First-principles data

Calculations on hafnium titanium niobium nitride (HfTiNb2N4) (space group P2/m) (+1% axial strain in the [001] direction) with PET-OMat-S (machine-learned potential) yield an average volume per atom of 10.9 Å3/atom.

With LDA, we obtain for CrTiCN (space group P4/mmm) (remark: not the ground state) a density of 5.934 g/cm³, a nearest-neighbor distance averaged over all atoms of 2.029 angstrom, a lattice constant a of 2.947 angstrom, a c lattice constant of 4.057 angstrom and a mean distance between the chromium site and the 6 closest atoms of 2.065 angstrom.

Calculations on mercury aluminum telluride (HgAl2Te4) (space group I-4) (under 2 GPa pressure) with PBE0 yield a calculated minimum direct energy gap of 2.825 eV.

Calculations on sodium nickel oxide (Na2NiO2) (space group Cmc21) with r²SCAN0 yield a calculated E_g of 4.77 eV.

With HSE03, we obtain for MgZnTe2 (space group Cm) a calculated E_g of 1.94 eV.

With PBE, we obtain for iron lead tantalum oxide (FePb2TaO6) (space group Fm-3m) (-1% axial strain in the [001] direction) (remark: not the ground state) a net magnetic moment μ of 0.48 μB/atom.

With PBEsol, we obtain for TiMo intermetallic (space group Pm-3m) (remark: without LO-TO splitting) a maximum zone-center phonon frequency (no LO-TO splitting) of 249 cm^-1.

Calculations on a sheet of WS2 with PBE yield a calculated minimum direct energy gap of 2.009 eV.

Calculations on copper bismuth antimonide (Cu2BiSb) (space group P-6m2) (-3% biaxial strain parallel to (0001)) with BLYP yield a DOS near E_F (about ±0.2 eV) of 0.451 states/eV per atom, a mean carrier speed at the Fermi energy of 7.871 10⁵ m/s, a total energy per atom referenced to zero strain of 12.41 meV per atom and a mean in-plane stress σ_∥ (positive = tensile) of -2.876 GPa.

With LDA, we obtain for GeBiSb3Te7 (space group P3m1) (remark: doubtful: the gap is so narrow that the bands may be crossed or inverted) a calculated minimum direct energy gap of 0.037 eV.

With MACE-MPA-0 (machine-learned potential), we obtain for ordered AlP0.875Sb0.125 (space group R3m) a second-order elastic constant C44 of 35.67 GPa, a ν_H of 0.306, a Vickers hardness H_V from an empirical formula of 6.005 GPa, a speed of sound (longitudinal, polycrystalline) of 7.302 km s⁻¹, an isotropic aggregate V_S of 3.863 km s⁻¹ and a θ_D from elastic constants of 461.7 K.

Calculations on InGaSeTe (space group R3m) (-1.2% biaxial strain in the (0001) plane) with PET-OMat-S+D3(BJ) (machine-learned potential) (remark: without LO-TO splitting) yield a maximum zone-center phonon frequency (no LO-TO splitting) of 252 cm^-1.

With PBEsol, we obtain for MgCdSnGeO6 (space group R3) (at the lattice parameters of MgZnSnGeO6) a nearest-neighbor distance averaged over all atoms of 1.944 angstrom and a mean distance between the cadmium site and the 6 closest atoms of 2.285 angstrom.

Calculations on Au10CdSn (space group C2) (+0.75% biaxial strain in the (001) plane) with PBE yield an average volume per atom of 18.9 Å3/atom.

Calculations on strontium ruthenium tin oxide (Sr2RuSnO6) (space group P4/mmm) (under 8 GPa pressure) with PET-OMat-S (machine-learned potential) (remark: not the ground state) yield an average volume per atom of 12.6 Å3/atom.

With CHGNet 0.3.0 (machine-learned potential), we obtain for silver tantalate (AgTaO3) (space group Pm-3m) (-3% biaxial strain parallel to (001)) an average volume per atom of 12.3 Å3/atom. Measurements on unstrained AgTaO3 (R3c) find a volume of 12.10 Å³/atom (diffraction).

Calculations on NbTi3Si2Ge2 (space group Pmmm) (+0.75% axial strain in the [001] direction) with LDA yield an average volume per atom of 14.9 Å3/atom.

Calculations on manganese ruthenium platinum nitride (Mn6RuPtN2) (space group P4/mmm) (+1.5% biaxial strain parallel to (001)) with PBEsol (remark: doubtful) yield a DOS near E_F (about ±0.2 eV) of 0.801 states/eV per atom, a spin polarization P close to the Fermi level of 17.15 %, a largest atomic spin magnetic moment of 3.079 Bohr magnetons, a total energy per atom referenced to zero strain of 4.416 meV per atom and a mean in-plane stress σ_∥ (positive = tensile) of 4.847 GPa.

Calculations on europium aluminum phosphide (Eu3Al2P4) (space group C2/c) with PBE+U yield a largest atomic spin magnetic moment of 6.730 Bohr magnetons.

With r²SCAN+D3(BJ), we obtain for W3MoSe2Te6 (space group Pm) (-1.5% biaxial strain parallel to (001)) a calculated E_g of 0.00 eV.

With optB88-vdW, we obtain for stannic chloride (SnCl4) (space group C2/c) a ΔE_f of -1.04 eV per atom.

With PBEsol, we obtain for B2 RhFe (space group Pm-3m) an average volume per atom of 13.0 Å3/atom. In experiments on it, the volume is 13.41 Å³/atom (diffraction).

With PBE, we obtain for LiLaAg2 intermetallic (space group P4/mmm) (-0.8% axial strain in the [110] direction) a DOS near E_F (about ±0.2 eV) of 0.691 states/eV per atom, a mean carrier speed at the Fermi energy of 5.018 10⁵ m/s, a total energy per atom referenced to zero strain of 0.132 meV per atom and a uniaxial tensile stress (negative in compression) of -0.173 GPa.

Calculations on MoVS2Se2 (space group P3m1) with PBE+D3(BJ) yield a lattice constant a of 3.213 angstrom, a c lattice constant of 12.14 angstrom, a density of 5.643 g/cm³, a nearest-neighbor distance averaged over all atoms of 2.413 angstrom, a smallest first-neighbour distance of molybdenum of 2.401 angstrom and a maximum first-shell Mo–neighbour separation r_max of 2.525 angstrom.